We ran PBEsol on a ZrMoGe(001) slab (Pnma, No. 62) (4.1 Å film) and found that its work function Φ is 4.3 eV.
We ran r2SCAN+D4 on Cd_{Zn}× in ordered Cd0.5Zn0.5Se (I-42d, No. 122) (32-atom cell) and found that its calculated widest DOS gap near the Fermi level EF is 1.384 eV and its calculated energy separation between the highest filled and lowest empty states is 1.384 eV. Experimentally, undoped Cd0.5Zn0.5Se (alloy, F-43m) has a band gap of 2.1 eV (experimental value quoted from Adachi's 2009 compilation).
We ran r2SCAN+SOC on a Mg6PtAg2(10-10) slab (P-3m1, No. 164) (16.2 Å film) (remark: doubtful: the cells may differ in a second way, such as a distortion that only some of them made, so their differences needn't come from the stated change) and found that its DOS within ~0.2 eV of EF is 0.395 states/eV per atom.
We ran r2SCAN on an ordered TiIn0.8Al0.2(101) slab (P4/mmm, No. 123) (8.7 Å film) and found that its surface energy per unit area is 1.7 J m⁻².
When Cu substituting for Au in Au2ZnGa2 (P63/mmc) (1 in 12) is calculated with PBEsol, the substitution energy E_sub is 0.6 eV.
We ran PBEsol on Ga4SeSTe4 (Cm, No. 8) and found that its compression modulus is 27 GPa.
When Zr4Ag4Si5Ge3 (I-42m, No. 121) is calculated with SOGGA (remark: doubtful: it includes the strain energy of another functional's geometry), the mixing energy relative to ZrAgGe2 and ZrAgSi2 in the P4/nmm structure is 9.575 meV/atom.
When WAlO4 (Cmmm, No. 65) is calculated with SCAN, the DOS within ~0.4 eV of EF is 0.158 states/eV per atom.
We ran r2SCAN on CoMnS3 (P2_1/m, No. 11) (remark: doubtful) and found that its atomic volume is 16 Å³ per atom.
We ran PBEsol+SOC on a rock-salt plutonium monoantimonide(001) slab (9.2 Å film) and found that its surface energy per unit area is 0.8 J m⁻².
We ran r2SCAN on an ordered Ta0.5Nb0.5Co(010) slab (P2_1/m, No. 11) (7.8 Å film) and found that its work function Φ is 4.4 eV.
We ran LDA on a VAu3(100) slab (P4/nmm, No. 129) (7.8 Å film) and found that its calculated E_gap is 0.0 eV.
When Cd_{Cu} in PtNiCuAl3 (P3m1, No. 156) (1 in 6) is calculated with r2SCAN, the DOS within ~0.4 eV of EF is 0.260 states/eV per atom.
We ran r2SCAN on Fe_{In} in PtIn2 (Fm-3m, No. 225) (1 in 16) and found that its DOS within ~0.4 eV of EF is 0.436 states/eV per atom, its near-EF spin polarization is -14.31 % and its highest spin magnetic moment among all atomic sites is 3.440 Bohr magnetons.
We ran HSE06 on an Y3RuAl3Sn2(10-10) slab (P-62m, No. 189) (18.6 Å film) (remark: doubtful: it includes the strain energy of another functional's geometry) and found that its surface energy per unit area is 1.2 J m⁻².
When a CdInAsS(11-20) slab (R3m, No. 160) (8.5 Å film) is calculated with LDA, the EA is 4.5 eV.
We ran HSE06 on Si2S3 (R-3, No. 148) and found that its calculated E_gap is 1.2 eV.
We ran PBEsol on MgAs2O6 (P-31m, No. 162) and found that its Debye temperature ΘD from the average sound velocity is 625.2 K.
We ran HSE06 on Te_{I} in MgH4O2I2 (C2/m, No. 12) (1 in 6) and found that its a-axis lattice constant is 10.12 angstrom, its cell length b is 9.168 angstrom, its c-axis lattice parameter is 4.102 angstrom, its average bond length at the dopant site (2 nearest neighbors) is 2.546 angstrom and its ΔV_atom/V_atom is -1.614 %.
We ran HSE06 on V_{Pd}× (site 3 of 3) in Pd3NiGe4 (Pm, No. 6) (32-atom cell) and found that its DOS within ~0.4 eV of EF is 0.244 states/eV per atom.
When MgSnGeO3 (Cm, No. 8) is calculated with r2SCAN, the average distance between Sn and its 4 nearest neighbours is 2.179 angstrom and the average distance between Ge and its 4 nearest neighbours is 2.053 angstrom.
We ran r2SCAN on Ga_{In} (next to 4 As) in In5AlP4As2 (P-4m2, No. 115) (1 in 20) and found that its a-axis lattice constant is 4.158 angstrom, its c-axis lattice parameter is 17.64 angstrom, its average bond length at the dopant site (4 nearest neighbors) is 2.470 angstrom and its ΔV_atom/V_atom is -0.925 %.
When the (010) surface of Sb2Se3 (P21/m) (8.0 Å film) is calculated with PBEsol, the EA is 4.0 eV. As measured, Sb2Se3 (Pnma) has an electron affinity of 4.15 eV.
We ran PBEsol on a Fr5AuBr4(100) slab (I4/mmm, No. 139) (5.2 Å film) and found that its ionization potential (IP) is 4.7 eV.